Computed values

r²SCAN gives SnMg2 [P-62m] a volume of 23.7 Å³ per atom. In the lab, SnMg2 (Fm-3m) shows a volume of 25.73 Å³/atom (diffraction).

r²SCAN predicts that PbY2F8 [C2/m] has a volume of 13.4 Å³ per atom.

r²SCAN predicts that NiSbAs [Pmn2_1] has a volume of 18.6 Å³ per atom.

r2SCAN+rVV10 predicts that CsTe4 [Pbcm] has a volume of 41.9 Å³ per atom.